Simulation summary

rev-vdW-DF2 predicts that ordered GaTe0.625Se0.375 (Pm, monoclinic) (ordered Pm structure with 36% unlike-atom pairs) (remark: doubtful: the gap is so narrow that the bands may be inverted) has a directional harmonic mean hole mass ⟨1/mh*⟩⁻¹ of 0.191 m0.
rVV10 gives TiBi4 (Ibam, orthorhombic) an average volume per atom of 30.0 A^3/atom.
PET-OMat-S (machine-learned potential) gives ZrCr3Al2C2 (P3m1, trigonal) (remark: without LO-TO splitting) a maximum zone-center phonon frequency (no LO-TO splitting) of 634 1/cm.
GGA-PBEsol gives ordered Ir3In0.5Al0.5 (P4/mmm, tetragonal) a computed energy band gap of 0.00 eV.
r2SCAN+SOC predicts that Sc2Rh4Cu2B (I4/mmm, tetragonal) has an average volume per atom of 13.6 A^3/atom.
GGA-PBEsol gives Nb3V5Ag (Imm2, orthorhombic) an average volume per atom of 15.0 A^3/atom.
r²SCAN gives SrGe2Te3 (Immm, orthorhombic) (remark: without LO-TO splitting) a maximum zone-center phonon frequency (no LO-TO splitting) of 188 1/cm.
HSE06@PBE gives Li7NbO6 (R3) (+2% biaxial strain in the (11-20) plane, other dimensions held) a computed min. direct gap of 5.961 eV.
PET-OMat-S (machine-learned potential) predicts that Pt2AuTe6 (P-31m, trigonal) has an average volume per atom of 26.1 A^3/atom.
r²SCAN gives Hf4PtPd (P4/mmm) (-0.75% biaxial strain in the (001) plane) a strain component in the direction normal to (001) of 1.091 %.
GGA-PBEsol predicts that Mg2GeO4 (I-42d, tetragonal) has an ε(0) of 9.7.
r²SCAN predicts that a sheet of Ge2SeTe has a directional harmonic mean hole mass ⟨1/mh*⟩⁻¹ of 0.105 m0.
GGA-PBEsol gives Ni2AuIn2 (P3m1, trigonal) (at 8 GPa) an electronic DOS in a window of about ±0.2 eV centered on the Fermi energy of 0.487 states/eV per atom.
DFT-LDA gives Co3Ni (R-3m, rhombohedral) (+3% equibiaxial strain in (0001), other strain components zero) an electronic DOS in a window of about ±0.2 eV centered on the Fermi energy of 1.243 states/eV per atom, a Fermi velocity averaged over the Fermi surface of 2.733 10⁵ m/s, a spin polarization near the Fermi level of -73.19 % and a highest spin magnetic moment among all atomic sites of 1.617 μB.
MVS predicts that InGa4AlN6 (P3, trigonal) (uniaxial strain ε = -1.5% along [0001]) has a strong-absorption onset (α = 10 μm⁻¹) of 4.128 eV, an optical reflectance for 589 nm light of 15.98 %, a real part of the complex refractive index at 589 nm of 2.332, an extinction coefficient at 589 nm of 0.000, a real part of the complex refractive index at 193 nm of 2.744 and an extinction coefficient at 193 nm of 0.867.
PET-MAD-S 1.6 (machine-learned potential) predicts that Ta5Nb4 (I4/mmm) (+3% uniaxial strain along [001]) has an average volume per atom of 18.3 A^3/atom.
TM predicts that CrP2Se6 (R3) has an electronic DOS in a window of about ±0.2 eV centered on the Fermi energy of 0.490 states/eV per atom and a highest spin magnetic moment among all atomic sites of 2.697 μB.
PET-MAD-S 1.6 (machine-learned potential) predicts that Al7P2AsSb4 (R3m, rhombohedral) has a bulk modulus of 60 GPa.
rev-vdW-DF2 gives Bi3Se3O2 (I4/mmm, tetragonal) (at 2 GPa) an average volume per atom of 22.3 A^3/atom.
optPBE-vdW predicts that Ni5Pd2Zn (I4/mmm, tetragonal) has a magnetization M of 0.33 μB per atom.
GGA-PBEsol predicts that Cr3Re4 (I4/mmm, tetragonal) (lattice parameters set to Cr3Mn4 values) has an electronic DOS in a window of about ±0.2 eV centered on the Fermi energy of 0.856 states/eV per atom.
HSE06+D3(BJ) predicts that Ge3SSe3Te2 (P3m1, trigonal) has an electronic DOS in a window of about ±0.2 eV centered on the Fermi energy of 0.340 states/eV per atom.
MACE-MPA-0 (machine-learned potential) gives ZrPtIn (P-62m) a VRH shear modulus G of 46.12 GPa, a Hill-averaged Young's modulus of 123.7 GPa, a c11 of 211.1 GPa, a c12 of 115.6 GPa, a c13 of 103.5 GPa and a c33 of 136.7 GPa.
MACE-MPA-0 (machine-learned potential) gives BaSr2CdTe4 (P2/m, monoclinic) (remark: without LO-TO splitting) a maximum zone-center phonon frequency (no LO-TO splitting) of 140 1/cm.
HSE gives NiMoH6 (R-3m, rhombohedral) (remark: without LO-TO splitting) a maximum zone-center phonon frequency (no LO-TO splitting) of 1706 1/cm.
rev-vdW-DF2 gives Hf2TiPtSe8 (P2/m, monoclinic) (at 2 GPa) (remark: doubtful: the average over energy may be far from the value at the Fermi level itself, and can even change the other way) an electronic DOS in a window of about ±0.4 eV centered on the Fermi energy of 0.265 states/eV per atom.
PET-MAD-S 1.6 (machine-learned potential) predicts that InCuAl2O4 (P-6m2, hexagonal) (uniaxially strained by -2.25% along [11-20], zero transverse strain) (remark: without LO-TO splitting) has a maximum zone-center phonon frequency (no LO-TO splitting) of 789 1/cm.
r2SCAN0 gives Li2HgSiSe4 (I-42m, tetragonal) an average volume per atom of 23.6 A^3/atom.
r²SCAN predicts that C49 HfGe2 (uniaxial strain ε = +1% along [001]) has an average volume per atom of 17.8 A^3/atom. Experimentally, unstrained HfGe2 (Cmcm) has a volume of 18.03 Å³/atom (diffraction).
PBEsol+SOC predicts that UPb3 (P4/mmm) has a magnetization M of 0.00 μB per atom.
GGA-PBEsol gives NbMoTi6 (P4/mmm) (remark: doubtful: the cell is unstable against strain in DFT) a c11 of 137.1 GPa, a c12 of 153.6 GPa, a c13 of 115.9 GPa, a c33 of 207.8 GPa and a c44 of 26.92 GPa.
r²SCAN predicts that RuAlCo (Pmm2, orthorhombic) (remark: not the ground state) has an average volume per atom of 12.3 A^3/atom.